DFT results

1. YGaAl2N4 in C2/m, +0.5% uniaxial strain along [100]: LAK (remark: doubtful: the cells may differ in a second way, such as a distortion that only some of them made, so their differences needn't come from the stated change) volume 10.4 Å³/atom
2. moganite (SiO2): BKS (force field) (remark: doubtful) volume 12.1 Å³/atom [measured: volume = 12.67 Å³/atom (298 K, diffraction)]
3. SnSi2 in P-3m1: DFT-PBEsol volume 23.9 Å³/atom
4. NaCuB2Te4 in I422, at 8 GPa: PET-MAD-S 1.6 (machine-learned potential) volume 19.4 Å³/atom
5. Ga5AlN6 in Cm, at 2.5 GPa: DFT-PBE volume 11.4 Å³/atom
6. ZnSiN2 in P3m1: PET-OMat-S (machine-learned potential) volume 10.8 Å³/atom
7. GeSi3O8 in C2: DFT-PBE volume 13.9 Å³/atom
8. Au in Fm-3m, -1.5% biaxial strain in the (001) plane: DFT-r2SCAN volume 17.5 Å³/atom [measured: unstrained Au (Fm-3m): volume = 16.96 Å³/atom (diffraction)]
9. 4H-SiC: PET-MAD-S 1.6+D3(BJ) (machine-learned potential) volume 10.2 Å³/atom [measured: SiC (R3m): volume = 10.36 Å³/atom (diffraction)]
10. Li2MnV3O8 in R3m, at 4 GPa: SevenNet-l3i5 (machine-learned potential) volume 10.5 Å³/atom
11. CaRuO2Se in P4/mmm, at 5 GPa: PET-OMat-S (machine-learned potential) volume 15.6 Å³/atom
12. SnGeS3Se in P1, +1.5% biaxial strain in the (001) plane: DFT (LDA) volume 24.7 Å³/atom
13. Zr4Pb4C5Ge3 in P3m1: rev-vdW-DF2 volume 21.2 Å³/atom
14. Y2InN3 in P-3m1, -2% uniaxial strain along [0001]: DFT (LDA) volume 13.3 Å³/atom
15. WSiC2 in P6_3mc: DFT (LDA) volume 11.3 Å³/atom
16. LaPt2B2C in I4/mmm: SevenNet-l3i5 (machine-learned potential) volume 13.7 Å³/atom